{"formula": "KMo6N9", "sg": "P-62m", "xc": "DFT-r2SCAN", "atomic volume [Å³ per atom]": 13}
{"formula": "δ-tungsten trioxide", "experimental value": "density 7.16 g/cm³ (triclinic), cohesive energy 6.3084 eV per atom (triclinic, 0 K)", "xc": "DFT-r2SCAN", "crystal density [g/cm³]": 7.19, "formation energy with respect to competing phases [meV atom⁻¹]": -49, "cohesive energy [eV atom⁻¹]": 6.44}
{"formula": "chalcopyrite copper gallium diselenide", "experimental value": "electronic permittivity 7.3 (298 K, from refractive index squared)", "xc": "DFT-r2SCAN", "electronic part of the relative permittivity at the r²SCAN level": 9.61}
{"formula": "cubic HfTi3C4(100) surface", "sg": "Pm-3m", "xc": "r2SCAN+rVV10", "surface energy γ [J/m^2]": 2.0}
{"formula": "tetragonal Cd2SnGeAs4", "sg": "I-4", "xc": "r2SCAN+rVV10", "atomic volume [Å³ per atom]": 26}
{"formula": "rhombohedral La4Ru12Rh3As49", "sg": "R-3", "xc": "DFT-r2SCAN", "shear modulus [GPa]": 83, "E [GPa]": 205}
{"formula": "orthorhombic neodymium aluminate", "sg": "Imma", "experimental value": "NdAlO3 (R-3c): volume 10.69 Å³/atom (diffraction)", "xc": "DFT-r2SCAN", "atomic volume [Å³ per atom]": 11}
{"formula": "rhombohedral Ti2N3H2", "sg": "R-3m", "xc": "r2SCAN+D4", "compression modulus [GPa]": 98}
{"formula": "MnRu3Ga4", "sg": "Im-3m", "xc": "DFT-r2SCAN", "maximum on-site magnetic moment [μ_B]": 3.56, "magnetic polarization J [T]": 0.00, "absolute value of the spin polarization at EF [%]": 0.00, "ferromagnetic stabilization energy relative to the lowest competing magnetic order [meV per magnetic atom]": -234.1}
{"formula": "Ca5Bi2Mg2TeI6", "sg": "P3m1", "case": "(11-20) surface", "xc": "DFT-r2SCAN", "surface energy γ [J/m^2]": 0.4}
{"formula": "Nb7VO20", "sg": "Immm", "xc": "DFT-HSE06", "theoretical bandgap energy [eV]": 2.9}
{"formula": "NbRhSn", "sg": "F-43m", "experimental value": "volume 19.21 Å³/atom (diffraction)", "xc": "DFT-r2SCAN", "atomic volume [Å³ per atom]": 20}